cubic Be4PoTe3 (P-43m) | r2SCAN+rVV10 | atomic volume: 23.0 Å³ per atom
tetragonal Ti2BO (I41/amd) | DFT (r2SCAN) (remark: the magnetic order is undecided) | total magnetic moment per atom: 0.00 μB/atom
trigonal TlCuSc2O4 (P-3m1) | HSEsol | ΔH_f: -2.53 eV atom⁻¹
LaCdSb2 (P4/nmm), (103) surface | r2SCAN+rVV10 | surface energy γ: 0.57 J m⁻²
tetragonal Pb4Fe3O8Cl (P4/mbm) | r2SCAN+U | site magnetic moment (max.): 3.92 μB | μ_0M_s: 0.00 T | E(lowest non-FM order) − E(FM): -245 meV per magnetic atom [observed: Pb4Fe3O8Cl (P4/mmm): ordered moment = 3.94 μB (for Fe, at 10 K, by neutron diffraction, on a powder)]
orthorhombic Sr2Ca4Bi2MgSiO6 (Cmcm) | DFT (r2SCAN) | volumetric mass density: 4.70 g/cm3 | energy relative to the most stable decomposition products: 62 meV atom⁻¹ | atomization energy per atom: 5.04 eV atom⁻¹
hexagonal LaPt4B (P6/mmm) | DFT (r2SCAN) | total magnetic moment per atom: 0.00 μB/atom
orthorhombic Cu2FeS3 (Pnma) | DFT (r2SCAN) | ΔH_f: -0.40 eV atom⁻¹